| crystal | symmetry | system | method | remark | top zone-centre optical mode [1/cm] | experiment |
|---|---|---|---|---|---|---|
| Se1 Te5 Zn6 | Pmm2 | - | Stillinger-Weber (force field) | without LO-TO splitting | 305 | - |
| Cu6 Ir1 Rh1 | P4/mmm | - | DFT (PBEsol) | without LO-TO splitting | 256 | - |
| Ga2 Ge1 Se1 | I-42d | at 6 GPa | MACE-MPA-0+D3(BJ) (machine-learned potential) | without LO-TO splitting | 302 | - |
| Ge1 Sc1 Se3 | Cmc2_1 | +1% biaxial strain in the (010) plane, other dimensions held | r²SCAN+rVV10 | without LO-TO splitting | 280 | - |
| Al1 Lu1 | Pm-3m | +1.6% uniaxial strain along [001], other dimensions held | SevenNet-l3i5 (machine-learned potential) | without LO-TO splitting | 234 | - |
| RbLiZnF6 | P312 | on the lattice of RbLiHgF6 | vdW-DF-C09 | without LO-TO splitting | 400 | - |
| Au1 La1 P2 Zn1 | P3m1 | - | DFT (PBEsol) | without LO-TO splitting | 282 | - |
| In1 K1 S3 | Cmc2_1 | - | DFT (PBEsol) | without LO-TO splitting | 437 | - |
| Pb6 S5 Se1 | C2/m | - | PET-MAD-S 1.6 (machine-learned potential) | without LO-TO splitting | 223 | - |
| ordered YClI1.5Br0.5 | P1 | on the lattice of Sc2Cl2I3Br | PET-OMat-S+D3(BJ) (machine-learned potential) | without LO-TO splitting | 265 | - |
| AgCuAl6 | Fm-3m | - | HSE06 hybrid DFT | without LO-TO splitting | 343 | - |
| Ag3 Al1 B8 | P6/mmm | - | PET-OMAD-S (machine-learned potential) | without LO-TO splitting | 865 | - |
| F6 Fr1 Os1 | R-3 | - | HISS | without LO-TO splitting | 714 | - |
| Ca1 Co2 Sb1 Si1 | I4mm | +2.4% biaxial strain in the (001) plane, other dimensions held | HSE06 hybrid DFT | without LO-TO splitting | 356 | - |
| S1 Se2 | C2 | - | rVV10 | doubtful: it relaxed to a cell whose proportions differ from the given one's by over 8%; without LO-TO splitting | 286 | - |
| MoP (molybdenum phosphide) | P6_3/mmc | - | DFT (PBEsol) | without LO-TO splitting | 461 | MoP (P-6m2): highest zone-centre phonon = 409 cm⁻¹ (single crystal, Raman at room temperature) |